Simulation summary

r²SCAN gives SrBaLi2Sb2 (P-4m2) (remark: without LO-TO splitting) a highest phonon wavenumber at q = 0 (without LO–TO splitting) of 244 cm-1.
LDA predicts that IrCaKH6 (F-43m) has a formation energy per atom of -0.7 eV per atom.
HISS predicts that AgNi2V (P4/mmm) has a lowest ω_opt(Γ) (< 0 if imaginary) of 97.41 cm-1.
LDA predicts that Na2SrSbH (P4/mmm) has a formation energy per atom of -0.7 eV per atom.
PBEsol+D3(BJ) predicts that Te5Se3O16 (Pm) has an electron band mass of 0.83 m_e.
HISS predicts that LaLuNb2O8 (Cm) (-1% biaxial strain in the (001) plane) has a calculated bandgap of 5.2 eV.
r2SCAN+rVV10 predicts that CaKI2Br (P1) has a mean atomic volume of 41 A^3/atom.
HSE06+D3(BJ) gives HgSb2S4 (C2/m) a calculated bandgap of 1.7 eV.
GGA-PBEsol gives CdHgTe2 (R3m) a mean atomic volume of 34 A^3/atom.
r²SCAN predicts that Al5W (R32) (uniaxially strained by +3.6% along [1-100], zero transverse strain) has a DOS near EF (about ±0.2 eV) of 0.247 states/eV per atom, an energy relative to the unstrained structure of 13.11 meV atom⁻¹ and a σ (uniaxial, tension positive) of 7.297 GPa.
PET-OMat-S (machine-learned potential) predicts that Sn2CP4 (Aea2) has a lowest ω_opt(Γ) (< 0 if imaginary) of 31.62 cm-1.
r²SCAN predicts that SrH4O2BrCl (Cm) has a calculated bandgap of 5.4 eV.
GGA-PBEsol predicts that PbRh4Li4Si3 (I4mm) has an incompressibility of 60 GPa.
r²SCAN gives CdMg2N2 (I4/mmm) (lattice parameters set to Mg2ZnN2 values) a ⟨dNN⟩ of 1.967 Å and a mean distance between the cadmium site and the 2 closest atoms of 1.953 Å.
r²SCAN predicts that Cu5In (P-62m) has a mean atomic volume of 13 A^3/atom.
PET-MAD-S 1.6 (machine-learned potential) predicts that B3PAsSb (P3m1) has a formation energy per atom of 0.0 eV per atom.
HSE predicts that Cu2Ti3 (I4/mmm) (pressurized to 4 GPa) has a DOS near EF (about ±0.2 eV) of 0.726 states/eV per atom.
PET-OMat-S (machine-learned potential) gives InTm2 (P63/mmc) a mean atomic volume of 27 A^3/atom. Measurements on it find a volume of 26.58 Å³/atom (diffraction).
HSE03 gives Cu4MgP2 (P42/mnm) a calculated bandgap of 0.0 eV.
PET-OMat-S (machine-learned potential) predicts that SnCdAg2Te4 (I-42m) has an incompressibility of 36 GPa.
MS2 predicts that NaK2As (F-43m) has a calculated bandgap of 1.0 eV.
SevenNet-0 (machine-learned potential) predicts that InSc2F7 (Cmmm) has a formation energy per atom of -3.5 eV per atom.
GGA-PBEsol predicts that Mg7S2Se3Te2 (R3m) (+2% biaxial strain in the (0001) plane) has an energy relative to the unstrained structure of 5.206 meV atom⁻¹ and a mean in-plane normal stress in the tension-positive convention of 1.522 GPa.
LDA predicts that HfScLaBaO6 (R3) (remark: doubtful: it includes the strain energy of another functional's geometry) has an energy relative to the composition-weighted average of BaLa2HfO6 and BaSc2HfO6 in their R3 forms of -11.04 meV atom⁻¹.